First-principles data

* CuAl<sub>2</sub> in P-3m1, no. 164, under +2% of biaxial strain in the (0001) plane ({111} on the underlying cubic axes): PBEsol unit cell dimension a 2.889 angstrom, c-axis lattice parameter 6.143 angstrom
* InAl<sub>3</sub>AsBi<sub>3</sub> in Cm, no. 8: LDA (remark: doubtful: it includes the strain energy of another functional's geometry) heat of formation -0.06 eV atom⁻¹
* (010)-oriented B<sub>3</sub>AlP<sub>2</sub>As<sub>2</sub> surface in Cm, no. 8, 5.1 Å film: LDA (remark: doubtful: it includes the strain energy of another functional's geometry) specific surface energy 1.28 J m-2
* Sn<sub>2</sub>MgBr<sub>6</sub> in P-31m, no. 162: HSE06@PBE theoretical energy gap 2.35 eV
* AlSc<sub>7</sub>N<sub>8</sub> in C2/m, no. 12, O<sub>N</sub> center (site 2 of 4), 1 in 16: PBEsol unit cell dimension a 13.69 angstrom, unit cell dimension b 3.116 angstrom, c-axis lattice parameter 10.35 angstrom, average bond length at the dopant site (6 nearest neighbors) 2.251 angstrom, volume change per atom -0.322 %
* (110)-oriented K<sub>2</sub>BrI surface in P4/mmm, no. 123, 11.9 Å film: PET-OMAD-S+D3(BJ) (machine-learned potential) specific surface energy 0.32 J m-2
* (110)-oriented CuAu-type BiNa surface, 14.4 Å film: AM05 theoretical energy gap 0.00 eV; vs lab value: bulk BiNa (P4/mmm): band gap = 0 eV (a metal, no gap)
* GaAl2P2As in P3m1, Pb substituting for Al (next to 3 As and 1 P), 1 in 8: PBE (remark: doubtful) net spin magnetic moment per cell 0.000 μB, maximum local spin moment 0.000 μB
* PtHfSe<sub>3</sub>Te in P3m1, no. 156, under -1% of biaxial strain in the (0001) plane: LAK DOS within ~0.4 eV of E<sub>F</sub> 0.177 states/eV per atom
* Ge3Si3N8 in R3, neutral Si vacancy, 28-atom cell: PBEsol net spin magnetic moment per cell 4 μB
* Al<sub>2</sub>CuRh in P4/mmm, no. 123, Rh<sub>Cu</sub>[0] center, 32-atom cell: rSCAN DOS within ~0.4 eV of E<sub>F</sub> 0.323 states/eV per atom
* aluminum sulfide (Al<sub>2</sub>S<sub>3</sub>) in R-3c, no. 167, H<sub>i</sub>[0] center, 40-atom cell, S-rich: PBE+D3(BJ) (remark: doubtful: it includes the strain energy of another functional's geometry) E<sub>form</sub> 2.10 eV